Calculated properties

Compound; Symmetry; System; expt.; Functional; Remark; Result
wurtzite BAs; P63mc; +1.2% biaxial strain in the (0001) plane; unstrained BAs (F-43m): volume 13.63 Å³/atom (diffraction); GFN1-xTB (tight binding); -; volume 13 Å³/atom
Ni2CoRuSi8; Cmmm; -; -; PET-OMat-S (machine-learned potential); -; formation energy -0.4 eV/atom
In2Na; I4/mmm; -; -; r²SCAN; -; "density of states within about 0.2 eV of the Fermi level 0.310 states/eV per atom; mean Fermi velocity 9.442 10⁵ m/s"
cubic perovskite AlYO3; -; at p = 2.5 GPa; AlYO3 (P63/mmc) at ambient pressure: volume 12.34 Å³/atom (diffraction); r²SCAN; -; volume 10 Å³/atom
MoVGeSi3; Amm2; at p = 4.5 GPa; -; r²SCAN; -; "lattice constant a 4.487 Å; lattice constant b 4.493 Å; lattice constant c 7.826 Å; density 6.394 g/cm³; mean distance to the nearest neighbour 2.559 Å; shortest distance from Mo to its first shell of neighbours 2.561 Å"
CaH4ZnO4; -; sheet, +0.5% biaxial strain in its plane; -; PBE; -; electron effective mass 0.61 m_e
InScO3; R3c; at p = 12 GPa; -; PBEsol; -; static dielectric constant 14
Cd2GaTaBi4; Pmm2; -; -; PBEsol; -; formation energy 0.5 eV/atom
Mo2TaTi; Imm2; (100)-plane biaxial strain: +1%; -; EAM (force field); -; "energy relative to the unstrained cell 2.813 meV/atom; mean in-plane stress, positive in tension 2.700 GPa"
Ti2TaNbSi4; Pmm2; -; -; r²SCAN; doubtful: it includes the strain energy of another functional's geometry; formation energy -0.4 eV/atom
AuLi3O2; R-3c; -; -; MACE-MPA-0+D3(BJ) (machine-learned potential); -; formation energy -1.4 eV/atom
Al2SeS; P-6m2; -1.5% biaxial strain in the (0001) plane; -; PET-OMAD-S+D3(BJ) (machine-learned potential); -; volume 21 Å³/atom
PbBrI; -; sheet; -; HSE06@PBE; -; theoretical band gap 3.4 eV
antifluorite SnMg2; -; fixed Mg2Pb cell; unstrained SnMg2 (antifluorite, Fm-3m): highest zone-centre phonon 221 cm⁻¹ (ceramic, 300 K, Raman spectroscopy); PBEsol; without LO-TO splitting; highest zone-center phonon 204 cm-1
Li6NiCl8; Fm-3m; -; -; PBE; -; "shear modulus (Hill average) 17.54 GPa; Young's modulus (Hill average) 43.91 GPa; elastic constant C11 48.55 GPa; elastic constant C12 19.94 GPa; elastic constant C44 20.10 GPa; largest spin moment on one atom 1.502 μB"
EuB6; Pm-3m; -; -; revPBE+U; doubtful; "density of states within about 0.2 eV of the Fermi level 0.042 states/eV per atom; spin polarisation near the Fermi level 55.06 %"
Al4GaAs5; R3m; (11-20)-plane biaxial strain: +0.5%; -; PET-OMat-S (machine-learned potential); -; "energy relative to the unstrained cell 0.539 meV/atom; mean in-plane stress, positive in tension 0.712 GPa"
K2TaNbS6; Fm-3m; -; -; PBE; -; formation energy -1.0 eV/atom
In6Se7; P21/m; under biaxial strain of -2.25% in the (100) plane, other dimensions fixed; -; PET-MAD-S 1.6 (machine-learned potential); -; "energy relative to the unstrained cell 7.934 meV/atom; mean in-plane stress, positive in tension -2.266 GPa"
InGa2P3; I-4m2; -; -; PBEsol; -; theoretical smallest direct gap 1.148 eV
NiFe2; I4/mmm; initial symmetry I4/mmm; -; PBE; -; formation energy 0.0 eV/atom
Ta2SrBa3O9; P63/mmc; -; -; HSE06@PBE; -; theoretical smallest direct gap 5.679 eV
Na4TeO5; P-1; (001)-plane biaxial strain: +3.6%; -; HSE06@PBE; -; theoretical smallest direct gap 3.780 eV
Mo4SSe7; Pm; uniaxially strained by -2.4% along [100]; -; rev-vdW-DF2; -; "hole mass (harmonic mean over directions) 1.024 m_e; energy relative to the unstrained cell 6.355 meV/atom; uniaxial stress, positive in tension -4.139 GPa"
AlGaNAs; P3m1; -; -; MACE-MPA-0 (machine-learned potential); -; lowest optical phonon at the zone centre (negative if imaginary) 133.1 cm⁻¹
PbAgPtMn; F-43m; -; -; PBEsol; -; magnetic moment 1.1 μB/atom
Mo2TeSe; P3m1; -; -; optB88-vdW; -; density of states within about 0.4 eV of the Fermi level 0.712 states/eV per atom
W4Se7Te; P3m1; +3% biaxial strain in the (0001) plane, other dimensions held; -; HSE06@PBE; -; theoretical band gap 0.9 eV
AlFeBi2O6; P4/mmm; -; -; MACE-MPA-0 (machine-learned potential); without LO-TO splitting; highest zone-center phonon 593 cm-1
GaSc2BN4; Pm; on the lattice of GaAl2BN4; -; HSEsol; -; theoretical smallest direct gap 3.853 eV
AlGaO3; Cm; (100)-plane biaxial strain: +3%; -; BLYP+D3(BJ); -; electron effective mass 0.31 m_e
trigonal Se; P3121; -; volume 27.10 Å³/atom (diffraction); r2SCAN+rVV10; -; volume 27 Å³/atom